Within optPBE-vdW, MgCd5ZnTe7 [R3m] is found to have an electron effective mass m* of 0.08 mₑ.

Within PET-OMAD-S (machine-learned potential), La3AuN3 [P4/mmm] (+2.25% uniaxial strain along [100], other dimensions held) is found to have a strain energy Es of 5.408 meV atom⁻¹ and a uniaxial stress (tension positive) of 3.739 GPa.

Within HSE06, Zr2TiGe6 [C222] is found to have a mean atomic volume of 17.2 Å³/atom.

As measured, GeSe (Pnma) at ambient pressure has a volume of 22.57 Å³/atom (diffraction). Within r2SCAN, GeSe (germanium(II) selenide) [P63/mmc] (at 2 GPa) is found to have a mean atomic volume of 22.0 Å³/atom.

AgHgSI [Pmma] (+0.8% biaxial strain in the (001) plane) was studied in LMBJ, where its hole effective mass (harmonic mean over directions) equals 1.643 mₑ.

NdAuAl [P-62m] was studied in r2SCAN, where its net spin moment equals 1.14 Bohr magnetons per atom.

Within r2SCAN, CoAl (cobalt monoaluminide) [P213] is found to have a mean atomic volume of 11.7 Å³/atom.

MnRh2Si [Fm-3m] was studied in r2SCAN, where its enthalpy of formation equals -0.75 eV/atom.

Within PBEsol, Ba2TiSnO6 [P4/mmm] (P4/mmm order with 33% unlike pairs) is found to have a mean atomic volume of 13.3 Å³/atom.

Within EAM (force field), Ni3Al5 [C2/m] (+3% biaxial strain in the (001) plane) is found to have a mean atomic volume of 13.4 Å³/atom.

Fe2Si (diiron silicide) [P-3m1] (+1.6% uniaxial strain along [0001]) was studied in PBEsol, where its mean atomic volume equals 10.5 Å³/atom.

CuZrF6 [R-3] was studied in mBEEF, where its spin polarization near EF equals -100 % and its maximum local spin moment equals 0.812 μ_B.

Within PET-OMat-S (machine-learned potential), Pd3Ir [P63/mmc] is found to have a C44 of 38.02 GPa, a VRH Poisson's ratio of 0.368, a longitudinal sound velocity vl (polycrystalline) of 4.466 km/s, a polycrystalline shear wave velocity of 2.043 km/s and a Debye temperature from elastic constants of 277.5 K.

Within PBEsol, Al2PSb [Pmc21] is found to have an electron effective mass m* of 0.24 mₑ.

Within rev-vdW-DF2, HfSTe [R-3m] is found to have a mean atomic volume of 26.2 Å³/atom.

Within r²SCAN+D3(BJ), C5H5FIN [P21/m] (remark: doubtful) is found to have a hole effective mass (harmonic mean over directions) of 2.282 mₑ.

Within r²SCAN+D3(BJ), Sc3TeS2 [P-3m1] (-1.5% biaxial strain in the (0001) plane) is found to have an electronic density of states near the Fermi level (within about 0.4 eV) of 0.545 states/eV per atom, a strain energy Es of 4.176 meV atom⁻¹ and a mean biaxial stress (tension positive) of -1.960 GPa.

Within evGW0@r²SCAN, ordered In0.25Sc0.75N [R3m] (+3.6% biaxial strain in the (0001) plane, other dimensions held) is found to have a computed Eg of 2.33 eV.

Within PBEsol, VGaF3 [Pm-3m] (+2% biaxial strain in the (001) plane, other dimensions held) is found to have a net spin moment of 0.00 Bohr magnetons per atom.

Within PBEsol, HfSi3C4 [Amm2] (remark: without LO-TO splitting) is found to have a highest-frequency Γ mode without LO–TO splitting of 843 cm-1.

Within r²SCAN+D3(BJ), C2Br3N [P21/c] (at 1.5 GPa) is found to have a mean atomic volume of 21.3 Å³/atom.

A sheet of InSe was studied in r2SCAN, where its conduction band minimum below the vacuum level equals 4.27 eV.

Cu2ScAlSe4 [Aem2] was studied in PET-OMAD-S (machine-learned potential), where its wavenumber of the lowest-lying optical phonon at the Brillouin zone centre (negative if imaginary) equals 32.39 cm-1.

Within r2SCAN, Ga2SnTe [I-42d] (+3% uniaxial strain along [100]) (remark: doubtful: the gap is so narrow that the bands may be crossed or inverted) is found to have a computed smallest valence-to-conduction band gap at the same k-point of 0.131 eV.

Within r2SCAN, Y4AuZn [P4/mmm] (+1.2% biaxial strain in the (001) plane) is found to have an out-of-plane strain ε⊥ for the (001) orientation of -1.185 %.

Within revPBE0, CuGe2O5 [P-1] (on the lattice of CdGe2O5) is found to have a net spin moment of 0.12 Bohr magnetons per atom.

ordered Mg0.8Zn0.2S0.2Se0.8 [P1] (-3% uniaxial strain along [001]) was studied in PBEsol, where its hole effective mass (harmonic mean over directions) equals 0.487 mₑ, its strain energy Es equals 3.389 meV atom⁻¹ and its uniaxial stress (tension positive) equals -1.385 GPa.

Within r2SCAN, Ag2CdCu3Ga2S8 [P1] (at 8 GPa) is found to have an electronic density of states near the Fermi level (within about 0.4 eV) of 0.511 states/eV per atom.

Within r2SCAN, LaSH [P-6m2] is found to have an electron effective mass m* of 0.41 mₑ.

Mo3Rh4Ni [Cmm2] was studied in r2SCAN, where its electronic density of states near the Fermi level (within about 0.2 eV) equals 0.942 states/eV per atom.

Measurements on In2S3 (I41/amd) find a band gap of 2.12 eV (powder, optical characterisation). In2S3 [R-3c] was studied in SCAN0, where its computed Eg equals 2.44 eV.

Within LDA, FeRu6Sb [P4/mmm] is found to have an electronic density of states near the Fermi level (within about 0.2 eV) of 1.097 states/eV per atom.